{"formula": "ICl", "sg": "P21/c", "expt.": "volume = 35.72 Å³/atom (diffraction)", "xc": "r²SCAN+D4", "volume per atom [Å³/atom]": 34.9}
{"formula": "SnMgLi2S4", "sg": "Pc", "xc": "r2SCAN meta-GGA", "volumetric mass density [g/cm³]": 2.65, "ΔE vs. competing phases [meV per atom]": -14, "cohesive energy Ec [eV atom⁻¹]": 3.72}
{"formula": "NaFe2O3", "sg": "C2/m", "xc": "r²SCAN+U", "highest magnetic moment on any atom [μB]": 3.66, "μ_0M_s [T]": 0.00, "magnitude of the spin polarization at the Fermi level [%]": 0.0}
{"formula": "SnRbCl3", "sg": "Pnma", "xc": "r²SCAN+rVV10", "volume per atom [Å³/atom]": 31.4}